trigonal C2 S2 Y1 Zr3 (P3m1), point defect N$_\text{C}$ (next to 6 Zr), substitution level 1/8 by DFT-r2SCAN => average DOS within approximately ±0.4 eV of the Fermi level 0.288 states/eV per atom
V4Al5 (I4/mmm) by optB86b-vdW => average DOS within approximately ±0.4 eV of the Fermi level 0.736 states/eV per atom
L12 TiPd3 (Pm-3m) by DFT (LDA) => average DOS within approximately ±0.4 eV of the Fermi level 0.925 states/eV per atom
tetragonal Fe3 Ni3 Pt1(100) slab (I4mm), film thickness 3.8 Å by DFT-HSE06 => net magnetic moment μ 1.9 Bohr magnetons per atom
orthorhombic Bi1 Ca1 Na3 Sb2 Sr2 (Amm2) by AM05 (remark: doubtful: it includes the strain energy of another functional's geometry) => E$_{f}$ -0.8 eV per atom
Mg7Y3Ru (P63/mmc), Ni substituting for Ru, 1 in 4 by DFT-HSE06 => ΔE$_{sub}$ 0.5 eV
orthorhombic Ag2 Ge1 S3 (Cmc2$_{1}$) by DD-r²SCANH => 50th-percentile optical transition energy 6.194 eV
monoclinic Al1 As2 Ga1 In6 N6 (Cm) by vdW-DF-cx (remark: doubtful: it includes the strain energy of another functional's geometry) => ΔE$_{mix}$ vs. Pm AlIn$_{3}$N$_{3}$As and Pm GaIn$_{3}$N$_{3}$As -0.227 meV per atom
MgCoZn11 (P-1), neutral Zn vacancy (next to 2 Co and 8 Zn), 26-atom cell, from the pure elements by DFT-r2SCAN => formation energy E$_{f}$ 0.7 eV
VH4O2Cl2 (C2/m), neutral Cl interstitial, 45-atom cell by DFT-HSE06 (remark: not the ground state; doubtful: the k-mesh, or the interpolation on it, may be too coarse) => theoretical energy separation between the highest filled and lowest empty states 0.068 eV
tetragonal Fe1 Nb2 (I4/mmm), point defect V$_\text{Nb}$[0], 27 atoms per supercell by HISS => average DOS within approximately ±0.4 eV of the Fermi level 0.517 states/eV per atom, spin polarisation near the Fermi level 5.87 %, total spin moment m$_{s}$ of the cell 8.24 Bohr magnetons, largest single-site spin moment (m$_{max}$) 2.778 Bohr magnetons
monoclinic La5 O12 Sn2 (C2/m), point defect V$_\text{O}$[0] (site 1 of 4), 38 atoms per supercell by DFT-PBEsol => mean outward relaxation of the nearest neighbours around the defect 0.220 angstrom, displacement d$_{max}$ of the most displaced host atom 0.232 angstrom
tetragonal Cu1 Pd12 Sn3 (P4/mmm), point defect Ge$_\text{Sn}$ (site 1 of 2), substitution level 1/6 by DFT-PBEsol => average DOS within approximately ±0.4 eV of the Fermi level 0.674 states/eV per atom
CuInS2, (010) film, about 8 Å thick (on the ordered crystal's own axes), with O for the outermost S by DFT-HSE06 => ionization energy 5.4 eV
orthorhombic Ag4 Au1 Bi1 Sb1 Sn1 (I2$_{1}$2$_{1}$2$_{1}$) by DFT-r2SCAN => average DOS within approximately ±0.4 eV of the Fermi level 0.338 states/eV per atom
tetragonal Ga2 S2 Te1 (I4$_{1}$md), point defect Cl$_\text{Te}$, substitution level 1/6 by DFT (LDA) (remark: doubtful: it includes the strain energy of another functional's geometry) => ΔE$_{sub}$ 0.1 eV
orthorhombic Ga2 Te5 (Cmc2$_{1}$) by MVS => theoretical E$_{gap}$ 1.3 eV [observed: Ga2 Te5 (I4/m): smallest direct gap 1.36 eV (film, optical absorption corrected for scattering)]
triclinic Cl4 K1 Rb1 (P-1) by PET-MAD-S 1.6 (machine-learned potential) => speed of sound (shear waves, polycrystal) 1.538 km/s, Debye temperature derived from elastic moduli 158.2 K
tetragonal Nb1 Rh1(101) slab (P4/mmm), film thickness 9.1 Å by r²SCAN+D3(BJ) => theoretical E$_{gap}$ 0.0 eV [observed: bulk Nb1 Rh1 (L1_0, P4/mmm): band gap 0 eV (a metal, no gap)]
tetragonal As1 Nb1 Sc1 (P4/nmm), point defect Mo$_\text{Nb}$, substitution level 1/8 by optB88-vdW => average DOS within approximately ±0.4 eV of the Fermi level 0.648 states/eV per atom
orthorhombic Ba1 Mg1 O5 Y2 (Immm) by HSE12 => theoretical E$_{gap}$ 4.9 eV
enargite-type Cu$_{3}$PSe$_{4}$, point defect Pd$_\text{Cu}$ (site 1 of 2), substitution level 1/12 by vdW-DF3-opt1 (remark: doubtful: it includes the strain energy of another functional's geometry) => ΔE$_{sub}$ 0.5 eV
monoclinic Ag3 Au1 Mg1 (C2/c), point defect Li$_\text{Mg}$, substitution level 1/6 by DFT-PBEsol => ΔE$_{sub}$ 0.2 eV
trigonal Cu4 Ga1 Pd7 (P-3m1) by r²SCAN+rVV10 => E$_{f}$ -0.2 eV per atom
tetragonal Al5 Pt1 Ti1 (P4/mmm), point defect V$_\text{Al}$[0] (12-fold site), 28 atoms per supercell by DFT-r2SCAN => average DOS within approximately ±0.4 eV of the Fermi level 0.398 states/eV per atom
eta-AuSn$_{4}$ (Ccce) by SCAN => average DOS within approximately ±0.4 eV of the Fermi level 0.391 states/eV per atom
MgZn3Si2O8 (C2), neutral Li interstitial, 28-atom cell, from the pure elements by DFT-PBEsol => formation energy E$_{f}$ 0.9 eV
tetragonal Fe1 Mn4 Ta5(110) slab (P4/mmm), film thickness 4.3 Å by DFT-r2SCAN => average DOS within approximately ±0.2 eV of the Fermi level 0.951 states/eV per atom, largest single-site spin moment (m$_{max}$) 2.774 Bohr magnetons
orthorhombic Ga3 N2 P1(100) slab (Imm2), film thickness 10.2 Å by DFT-HSE06 => γ$_{surf}$ 1.0 J m-2
monoclinic Ge2 Mg2 S1 Se2 Te1 (Cm) by DFT-PBEsol => atomic volume 22 Å³/atom
monoclinic Cd3 Mg1 S1 Se3(010) slab (Cm), film thickness 6.4 Å by DFT-r2SCAN => theoretical minimum direct energy gap 2.481 eV
tetragonal Cu1 Ni1 Te1(001) slab (P4/nmm), film thickness 17.3 Å by r²SCAN+rVV10 => average DOS within approximately ±0.2 eV of the Fermi level 0.531 states/eV per atom